Computed values

Compound, Symmetry, Case, Method, Remark, Result, experimental value
GaAl3O6, R3, -, hybrid DFT (HSE06), -, calculated energy gap 6.39 eV, "GaAl3O6 (alloy, R-3c): band gap 7.88 eV (film, XPS energy-loss onset)"
BaSrNb2O6, P4/mmm, -, WC, doubtful: it includes the strain energy of another functional's geometry, formation enthalpy -3.08 eV per atom, -
ordered Hf₀.₅Ti₀.₅S₂, "Pc, #7", -, DFT-PBE, -, volume 19.3 Å^3/atom, -
SnGeSiS₆, "Cc, #9", under an applied pressure of 2 GPa, DFT-PBE, -, volume 23.6 Å^3/atom, -
lithium cobalt gold oxide (Li₃Co₂AuO₆), "C2/m, #12", -, LDA+U, doubtful, N(E) within ~0.4 eV of E_F 0.401 states/eV per atom, -
intermetallic Ru₃Ni, "Cmc2₁, #36", "-3% [001] uniaxial strain, lateral dimensions fixed", PET-OMat-S (machine-learned potential), -, "energy difference ΔE with respect to the unstrained lattice 17.59 meV atom⁻¹; σ (uniaxial, tension positive) -15.15 GPa", -
Rb4PtPdF12, R-3m, -2.4% biaxial strain in the (0001) plane, DFT-PBE, -, cell length a 6.090 Å; length of lattice vector c 31.23 Å; calculated density 4.327 g/cc; nearest-neighbor distance averaged over all atoms 2.202 Å; smallest first-neighbour distance of fluorine 1.948 Å; maximum distance from F to its first-shell neighbors 1.968 Å, -
TaMoSn2S8, Pmm2, +0.5% biaxial strain in the (010) plane, rev-vdW-DF2, doubtful: it relaxed to a cell whose proportions differ from the given one's by over 8%, N(E) within ~0.4 eV of E_F 0.453 states/eV per atom; energy difference ΔE with respect to the unstrained lattice 0.199 meV atom⁻¹; half-trace of the in-plane stress tensor (compression negative) 0.431 GPa, -
CdHgSSe, "P3m1, #156", -3% biaxial strain parallel to (0001), Stillinger-Weber (force field), without LO-TO splitting, ω_max(Γ) 354 1/cm, -
magnesium beryllium phosphide (MgBe₂P₂), "P3̄m1, #164", -, PET-OMat-S (machine-learned potential), -, volume 14.3 Å^3/atom, -
ordered Ta₀.₅Nb₀.₅N, "Cm, #8", -, LAK, -, N(E) within ~0.4 eV of E_F 0.049 states/eV per atom, -
chalcopyrite CuTlSe₂, -, -0.75% biaxial strain parallel to (001), DFT-PBEsol, -, energy difference ΔE with respect to the unstrained lattice 0.550 meV atom⁻¹; half-trace of the in-plane stress tensor (compression negative) -0.430 GPa, -